Simulation summary

Q: What does LDA give for a free-standing 2D crystal of Bi2Sb2S3Te3 [No. 8] (number of layers: 2)?
A: The ionization potential is 5.49 eV.

Task: estimate the RPBE+D3 result for Sn2SSe3 [No. 10] (remark: doubtful: it includes the strain energy of another functional's geometry).
Answer: formation energy -0.39 eV atom⁻¹

Task: estimate the MACE-MPA-0 (machine-learned potential) result for a (110)-oriented surface of PbTlI3 [No. 63] (13.1 Å thin film).
Answer: surface energy 0.12 J/m^2

Task: estimate the PBE+D3(BJ) result for a free-standing 2D crystal of 3R-MoSSe (number of layers: 4).
Answer: average distance from each atom to its closest neighbor 2.445 Å, thickness excluding van der Waals radii 21.74 Å and average interlayer distance d 6.165 Å

Task: estimate the LDA result for a free-standing 2D crystal of Ga5AlSe6 (remark: doubtful).
Answer: ionization potential 5.99 eV

Task: estimate the r²SCAN result for a (11-20)-oriented surface of δ-WN [No. 187] (5.7 Å thin film).
Answer: average distance from each atom to its closest neighbor 2.106 Å, slab thickness between the outermost nuclei 4.128 Å and shortest interatomic distance 2.088 Å

Q: What does GFN1-xTB (tight binding) give for Al2Ga2As3P [No. 42]?
A: The energy relative to the composition-weighted average of GaAlP2 and GaAlAs2 in their P-4m2 forms is -18.52 meV/atom.

Q: What does PBEsol give for Sn3Si5 [No. 215]?
A: The formation energy is 0.13 eV atom⁻¹.

Task: estimate the r²SCAN result for Sn on the Tl site (SnTl) (next to 1 As and 3 P) in AlTlPAs [No. 160] (1 out of 8) (remark: doubtful: it includes the strain energy of another functional's geometry).
Answer: substitution energy 0.09 eV

Q: What does rev-vdW-DF2 give for a sheet of WMoTe4 [C2/m] (2 layers)?
A: The average distance from each atom to its closest neighbor is 2.731 Å, the thickness excluding van der Waals radii is 10.67 Å and the average interlayer distance d is 7.034 Å.

Q: What does HSEsol give for Cs2SnBr2I4 [Imm2]?
A: The computed band gap is 1.26 eV.
Measurements on Cs2SnBr2I4 (alloy, Fm-3m) find an optical gap of 1.4 eV (film, UV-vis-NIR absorption edge).

Task: estimate the r²SCAN result for Ag3Cd [No. 221].
Answer: V/N 18.0 A^3/atom

Task: estimate the LDA result for a neutral vacancy on the Sb sublattice (VSb) (next to 1 Se and 5 Te) in a sheet of BiSbSeTe2 (calculated in a cell of 20 atoms).
Answer: electron work function 5.43 eV

Task: estimate the HSE06@PBE result for a (010)-oriented surface of TaLaBa2O6 [No. 12] (9.1 Å thin film).
Answer: computed minimum direct band gap 3.593 eV

Q: What does r²SCAN give for NaLi2Rh3O6 [C2/m]?
A: The formation energy is -1.39 eV atom⁻¹.

Q: What does PBEsol give for a slab model of the (11-20) surface of TiWC2 (~8 Å slab cut parallel to {110} of the cubic parent structure, with Zr occupying the outermost Ti sites)?
A: The density of states N(E) averaged over approximately E_F ± 0.2 eV is 0.470 states/eV per atom.

Task: estimate the PBE result for PdHfSi [No. 62].
Answer: formation energy -0.95 eV atom⁻¹

Q: What does SCAN give for chalcopyrite GaAgSe2?
A: The computed largest energy gap near the Fermi level is 0.629 eV and the computed HOMO-LUMO energy gap ΔE_HL is 0.629 eV.
As measured, GaAgSe2 (I-42d) has a band gap of 1.8 eV (chalcopyrite, 298 K, direct).

Q: What does HSEsol give for a (100)-oriented surface of SnSiO4 [No. 82] (10.5 Å thin film)?
A: The computed minimum direct band gap is 4.292 eV.

Q: What does PBE give for In on the Hg site (InHg) in HgCuAgI4 [No. 16] (1 out of 4) (remark: doubtful)?
A: The net spin magnetization integrated over the cell is 0.500 μB and the maximum local spin moment is 0.110 μB.

Task: estimate the PBE result for a (100)-oriented surface of NbVO4 [No. 119] (7.8 Å thin film).
Answer: density of states N(E) averaged over approximately E_F ± 0.2 eV 0.442 states/eV per atom, spin polarization ratio near the Fermi energy 94.18 % and maximum local spin moment 1.827 μB

Task: estimate the PBE result for SnGeSi2O8 [C2].
Answer: computed band gap 3.34 eV

Q: What does PBEsol give for Sb substituting for Te (site 4 of 6) in Mg2CdZn3Te6 [P3m1] (4.17% Sb)?
A: The lattice parameter a is 4.405 Å, the lattice parameter c is 21.91 Å, the average distance from the impurity site to the 4 nearest atoms is 2.607 Å and the change in cell volume per atom is -0.161 %.

Q: What does LDA give for a free-standing 2D crystal of 1T-SnSe2 (number of layers: 5)?
A: The average electron effective mass is 0.31 mₑ.

Q: What does vdW-DF-cx give for a (010)-oriented surface of Al3CuNiCo [No. 38] (4.1 Å thin film) (remark: doubtful: it includes the strain energy of another functional's geometry)?
A: The surface energy is 1.99 J/m^2.

Task: estimate the PBEsol result for As on the Si site (AsSi) (next to 9 Si, 2 Ti and 3 Zr) in TiZrSi4 [No. 22] (4.17% As substitution).
Answer: lattice parameter a 4.929 Å, lattice constant b 8.434 Å, lattice parameter c 8.736 Å, average distance from the impurity site to the 14 nearest atoms 2.916 Å and change in cell volume per atom 0.295 %

Task: estimate the PBEsol result for a (100)-oriented surface of SiSn [No. 44] (d_slab = 6.3 Å, hydrogen termination).
Answer: EA 3.35 eV

Q: What does MACE-MPA-0 (machine-learned potential) give for RuZrSrBaO6 [No. 8]?
A: The formation energy is -2.52 eV atom⁻¹.

Q: What does PBE give for AlGaInN3 [No. 156]?
A: The lattice parameter a is 3.293 Å and the lattice parameter c is 8.146 Å.

Task: estimate the AM05 result for Sc6CdIn [P-6m2] (remark: doubtful).
Answer: density of states N(E) averaged over approximately E_F ± 0.4 eV 1.340 states/eV per atom

Task: estimate the r²SCAN+D3(BJ) result for 2H-WSSe [P63mc].
Answer: lattice parameter a 3.233 Å, lattice parameter c 12.71 Å, calculated density 8.514 g cm⁻³, average distance from each atom to its closest neighbor 2.449 Å and average interlayer distance d 6.356 Å

Q: What does r²SCAN give for Si on the As site (SiAs) (site 3 of 4) in Ga5As4Sb [No. 8] (1 out of 12) (remark: doubtful: it includes the strain energy of another functional's geometry)?
A: The substitution energy is 1.38 eV.